DFT results

formula; symmetry; system; method; remark; result; experiment
fluorite-type lead fluoride; -; -; HSE06+BSE; -; "binding energy of the first direct exciton 0.658 eV; E_opt (first bright exciton) 5.239 eV; n_BSE(589 nm) 2.024"; refractive index 1.7611 (at 632.8 nm, 293 K, prism refractometer)
magnesium tantalate (MgTa2O6); P42/mnm, #136; +1.5% biaxial strain parallel to (001); DFT-PBEsol; -; ε(0) 34; unstrained MgTa2O6 (P42/mnm): static permittivity 30.5 (powder, microwave dielectric measurement)
CsAgF2; R-3m, #166; same cell size and shape as RbAgF2; hybrid DFT (HSE06); -; calculated lowest direct band-gap energy E_dir 5.632 eV; -
α-tin; -; +1% biaxial strain parallel to (111); DFT-PBEsol; -; "mean density of states in a window of roughly ±0.2 eV centred on E_F 0.080 states/eV per atom; E_strain 1.462 meV/atom; average in-plane stress (tensile positive) 0.800 GPa"; -
AlGeTe2; R-3m, #166; same cell size and shape as InGeTe2; MACE-MPA-0 (machine-learned potential); without LO-TO splitting; highest Γ-point phonon frequency 182 cm^-1; -
Ag3NbSeTe3; R3m, #160; same cell size and shape as K3NbSeTe3; r²SCAN0; -; calculated bandgap energy 2.5 eV; -
RbK2TlBr4; P2/m, #10; +2.4% biaxial strain parallel to (001); DFT-PBEsol; -; volume per atom 37 Å³ per atom; -
InAl6N7; R3m; -; DFT-PBEsol; -; "S-wave velocity of the polycrystalline material 5.044 km/s; Debye temperature derived from elastic moduli 748.2 K"; -
Rb2Ca2PAs; P4mm, #99; -; DFT (r2SCAN); -; hole eff. mass (directional harmonic avg.) 1.279 m_0; -
Mg3CdO4; P-6m2, #187; -; AM05; -; formation energy -2.3 eV/atom; -
CdSn4S2Se3; R3m, #160; -; PET-OMAD-S (machine-learned potential); -; volume per atom 32 Å³ per atom; -
InGa2AlN2As2; Pm, #6; pressurized to 6 GPa; DFT (r2SCAN); -; calculated bandgap energy 0.0 eV; -